{"formula": "InTe", "sg": "P63/mmc", "xc": "r²SCAN", "cell volume per atom [Å³/atom]": 37.5, "observed": "InTe (Fm-3m): volume 29.22 Å³/atom (diffraction)"}
{"formula": "KNaInAlF6", "sg": "F-43m", "xc": "r2SCAN+rVV10", "cell volume per atom [Å³/atom]": 13.5}
{"formula": "Cr10Rh3Al2", "sg": "I4/mmm", "xc": "r²SCAN", "cell volume per atom [Å³/atom]": 13.6}
{"formula": "BC9N2", "sg": "Pm", "xc": "r2SCAN+rVV10", "cell volume per atom [Å³/atom]": 9.0}